{"formula": "RhCo", "sg": "P-6m2", "case": "(11-20) face, 5.2 Å thin film", "xc": "PBEsol", "largest spin moment on one atom [μB]": 2.115}
{"formula": "cubic Laves phase EuPd2", "xc": "PBEsol", "largest spin moment on one atom [μB]": 6.550, "measured": "ordered moment 7 μB (single crystal, for Eu, magnetization)"}